Calculated properties

InTeS (Cmcm), pressure: 4.5 GPa by HISS (remark: without LO-TO splitting) => highest-frequency Γ mode without LO–TO splitting 276 cm^-1
ScAgSe2 (P3m1) by DFT-LDA => atomic volume 22.1 Å^3/atom
Sc5AlN6 (P-3m1) by B3PW91 => computed band gap E_g 1.43 eV
Ba2LaTaO6 (C2/m), biaxial ε_∥ = -2%, (001) plane by vdW-DF2 => computed band gap E_g 3.46 eV
Cu2TlAlSe4 (I-42m) by DFT (PBEsol) => bulk modulus B_0 64 GPa
Mn2Fe2Ni (I4mm) by r²SCAN+rVV10 => magnetic moment per atom 2.82 Bohr magnetons per atom
CsCl-type H4NF, +3% shear, axes [110] and [001] by DFT (PBEsol) (remark: without LO-TO splitting) => highest-frequency Γ mode without LO–TO splitting 3038 cm^-1 [observed: unstrained H4NF (P63mc): highest zone-centre phonon 2876 cm⁻¹ (powder, Raman spectroscopy)]
IrPdO4 (Cmmm), +2.25% biaxial strain in the (001) plane by BLYP => magnetic moment per atom 0.00 Bohr magnetons per atom
ZrTeSe4 (C2/m) by HSE06+D3(BJ) => E_f -0.75 eV atom⁻¹
SrMgAlNbO6 (F-43m) by DFT (PBEsol) => electron effective mass 0.38 m0
Li2Ga2Se3Te (C2) by DFT (PBEsol) (remark: without LO-TO splitting) => highest-frequency Γ mode without LO–TO splitting 343 cm^-1
Ba2GaAl (R3m) by hybrid DFT (HSE06) => DOS within ~0.2 eV of E_F 0.371 states/eV per atom, ⟨v_F⟩ 3.423 10⁵ m/s
CdGa4Sb4Se (R3m) by PET-OMAD-S (machine-learned potential) => atomic volume 28.5 Å^3/atom
Zn4SbPN6 (Cm) by MACE-MPA-0 (machine-learned potential) => E_f -0.14 eV atom⁻¹
K4SeTe (P4/mmm) by DFT (r2SCAN) => atomic volume 41.7 Å^3/atom
Cs2ThSnS4 (P2/m) by DFT (PBEsol) => electron effective mass 0.65 m0
Zr5TaC2N4 (P-6m2) by DFT (r2SCAN) => E_f -1.44 eV atom⁻¹
HgZn4Se3Te2 (R3m) by PET-MAD-S 1.6 (machine-learned potential) => elastic constant C44 21.70 GPa, ν_H 0.297, speed of sound (longitudinal, polycrystalline) 3.709 km s⁻¹, aggregate shear-wave velocity V_S 1.993 km s⁻¹, Debye temperature Θ_D from the average sound velocity 223.2 K
xenotime-type lutetium(III) phosphate by DFT (r2SCAN) => bulk modulus B_0 164 GPa [observed: bulk modulus 169.3 GPa (Hill average of elastic constants measured by Brillouin scattering)]
elemental sulfur (P3_221), +1.5% strain along [0001], no Poisson relaxation by HSE06+D3 (remark: without LO-TO splitting) => highest-frequency Γ mode without LO–TO splitting 521 cm^-1 [observed: unstrained S (Fddd): highest zone-centre phonon 477 cm⁻¹ (the highest of the modes with A_g symmetry, below 20 K, by vibrational spectroscopy)]
Hf2TaW2N5 (P3m1) by DFT (PBEsol) (remark: without LO-TO splitting) => highest-frequency Γ mode without LO–TO splitting 606 cm^-1
Sn2Si2Ge (Cm) by hybrid DFT (HSE06) => electron effective mass 0.14 m0
BeCuGaTe3 (Cm) by PBEsol+D3(BJ) => direction-averaged hole mass m_h (harmonic mean) 0.227 m0
Be2Mg2Se3Te (R3m), +1% [1-100] uniaxial strain by DFT (r2SCAN) => c lattice constant 40.25 Å, mass per unit volume 3.846 g cm⁻³, mean nearest-neighbour (NN) spacing 2.373 Å, smallest first-neighbour distance of tellurium 2.674 Å, maximum first-shell Te–neighbour separation r_max 2.745 Å, ⟨ε_⊥⟩ -0.262 %